C2H9N2O5PTi (P21/c): calculated and measured properties

Volume: calculated: r²SCAN+U+rVV10 8.1 Å³/atom | experiment: 8.30 Å³/atom (150 K, diffraction); 8.28 Å³/atom (293 K, diffraction)